With DFT (r2SCAN), we obtain for nickelskutterudite (NiAs₃) a volume of 18 Å³/atom.
Measurements on Ho4Ni2InGe4 (C2/m) find a volume of 19.50 Å³/atom (293 K, diffraction). With DFT-PBE, we obtain for Ho4Ni2InGe4 (C2/m) a volume of 20 Å³/atom.
Calculations on NaCrO2(SO4) (Ama2) with r²SCAN+U yield a volume of 14 Å³/atom.
With DFT-PBE, we obtain for Ruddlesden-Popper Sr3Cr2O7 (I4/mmm) a volume of 12 Å³/atom.
Calculations on Ti₂NbGa (I4/mmm) with DFT (r2SCAN) yield a volume of 17 Å³/atom.
Experimentally, CoF3 (R-3c) has a volume of 12.09 Å³/atom (diffraction). With DFT (r2SCAN), we obtain for CoF₃ (C2) a volume of 13 Å³/atom.
Calculations on Ta3MnNi2Si3 (Amm2) with DFT (r2SCAN) yield a volume of 14 Å³/atom.
As measured, HfOs (Pm-3m) has a volume of 16.99 Å³/atom (diffraction). Calculations on B2 HfOs with DFT-PBE yield a volume of 17 Å³/atom.
Experimentally, La4O4Se3 (Amm2) has a volume of 21.19 Å³/atom (diffraction). With hybrid DFT (HSE06), we obtain for La4O4Se3 (Amm2) a volume of 21 Å³/atom.
With DFT (r2SCAN), we obtain for PbPtCl₆ (F4̄3m) a volume of 26 Å³/atom.
Calculations on YPd2Ga2 (I4/mmm) with DFT (r2SCAN) yield a volume of 18 Å³/atom.
Calculations on Li₂NiOsO₆ (R3) with r²SCAN+rVV10 yield a volume of 9 Å³/atom.
Calculations on Mg₂NbNi₃Sb₃ (I4̄m2) with DFT-PBE yield a volume of 19 Å³/atom.
Calculations on HgZn₂Br₆ (C2/m) with r²SCAN+rVV10 yield a volume of 32 Å³/atom.
With DFT (r2SCAN), we obtain for SiHS (R3) a volume of 22 Å³/atom.
As measured, Ag2O3 (Fdd2) has a volume of 12.36 Å³/atom (diffraction). Calculations on Ag₂O₃ (Fdd2) with DFT-PBE yield a volume of 13 Å³/atom.
Calculations on CoPtRh2O6 (R3) with r²SCAN+U yield a volume of 11 Å³/atom.
Calculations on NiIrTaTe2 (Pnma) with r²SCAN+rVV10 yield a volume of 21 Å³/atom.
With r²SCAN+U, we obtain for NaFePd₂O₆ (P2₁/m) a volume of 13 Å³/atom.
With DFT (r2SCAN), we obtain for Pt2PdSi (Imma) a volume of 15 Å³/atom.
With DFT-PBE, we obtain for Rb2TiBr6 (Fm-3m) a volume of 35 Å³/atom.
With DFT-PBE, we obtain for Ni₅Al₃Si₂ (I4/m) a volume of 12 Å³/atom.
With r²SCAN+rVV10, we obtain for Pb₂HfO₄ (Aea2) a volume of 16 Å³/atom.
Calculations on Li4(PO4)F (I-4) with DFT (r2SCAN) yield a volume of 10 Å³/atom.